DFT results

| formula | symmetry | theory | result | experimental value |
|---|---|---|---|---|
| rhombohedral Pb7Mn2Si6O21 | No. 148 | hybrid DFT (HSE06) | theoretical least direct gap 3.87 eV | - |
| monoclinic CdTe3 | No. 9 | r2SCAN+rVV10 | theoretical least direct gap 0.76 eV | - |
| monoclinic MnSiP5 | No. 8 | hybrid DFT (HSE06) | theoretical least direct gap 1.94 eV | - |
| Al2SeS2 | P3m1 | HSE06+D3 | theoretical least direct gap 2.70 eV; density 3.31 g/cm³; energy above competing phases 37 meV/atom | - |
| KBiF4 | Pnma | hybrid DFT (HSE06) | theoretical least direct gap 6.43 eV | - |
| NiAs-type MgSe | - | hybrid DFT (HSE06) | theoretical least direct gap 3.38 eV | MgSe (zinc blende, F-43m): band gap 4.05 eV (300 K) |
| orthorhombic La2SnS5 | No. 55 | hybrid DFT (HSE06) | theoretical least direct gap 0.73 eV | - |
| triclinic MoO3·H2O | No. 1 | hybrid DFT (HSE06) | theoretical least direct gap 4.64 eV; theoretical band gap with spin-orbit coupling 3.44 eV | - |
| cubic CaLaAlSiO6 | No. 216 | hybrid DFT (HSE06) | theoretical least direct gap 5.92 eV | - |
| normal spinel MgGa2O4 | - | hybrid DFT (HSE06) | theoretical least direct gap 5.14 eV; theoretical band gap with spin-orbit coupling 5.13 eV | - |
| rhombohedral Sr4SnO6 | No. 167 | hybrid DFT (HSE06) | theoretical least direct gap 4.76 eV; theoretical band gap with spin-orbit coupling 4.72 eV; density 5.53 g/cm³; energy above competing phases 26 meV/atom | - |
| triclinic Ba3SrGa3Al3O12Te | No. 1 | hybrid DFT (HSE06) | theoretical least direct gap 3.29 eV; theoretical band gap with spin-orbit coupling 3.10 eV | - |
| tetragonal ZrGeO4 | No. 141 | hybrid DFT (HSE06) | theoretical least direct gap 6.37 eV; theoretical band gap with spin-orbit coupling 6.37 eV; density 5.39 g/cm³; energy above competing phases 11 meV/atom | - |
| trigonal Li2CaSi4S4 | No. 164 | hybrid DFT (HSE06) | theoretical least direct gap 1.56 eV | - |
| rhombohedral Mg5SiSb2 | No. 166 | hybrid DFT (HSE06) | theoretical least direct gap 1.87 eV | - |
| Si2Te3 | P1 | hybrid DFT (HSE06) | theoretical least direct gap 2.60 eV; density 3.86 g/cm³; energy above competing phases -39 meV/atom | Si2Te3 (P-31c): density 4.39 g/cm³; Si2Te3 (hexagonal, P-31c): band gap 1.89 eV |
| orthorhombic ZnGaAs3 | No. 34 | hybrid DFT (HSE06) | theoretical least direct gap 1.50 eV | - |
| orthorhombic Zr6Ta2O17 | No. 46 | hybrid DFT (HSE06) | theoretical least direct gap 4.32 eV | - |
| AlZrO2N | P63/mmc | hybrid DFT (HSE06) | theoretical least direct gap 2.91 eV; density 3.95 g/cm³ | - |
| trigonal SrZnSbI | No. 164 | hybrid DFT (HSE06) | theoretical least direct gap 0.55 eV | - |
| hexagonal GaTe | P63/mmc | HSE06+D3 | theoretical least direct gap 1.46 eV; density 5.69 g/cm³; energy above competing phases 7 meV/atom | GaTe (P63/mmc): smallest direct gap 1.45 eV (film, optical transmission); GaTe (monoclinic, C2/m): density 5.44 g/cm³ |
| tetragonal MgIn2O4 | No. 91 | hybrid DFT (HSE06) | theoretical least direct gap 3.07 eV | - |
| RuOCl4 | I4 | r2SCAN+rVV10 | theoretical least direct gap 1.11 eV | - |
| monoclinic BiV2SbO8 | No. 5 | DFT (r2SCAN) | theoretical least direct gap 2.09 eV | - |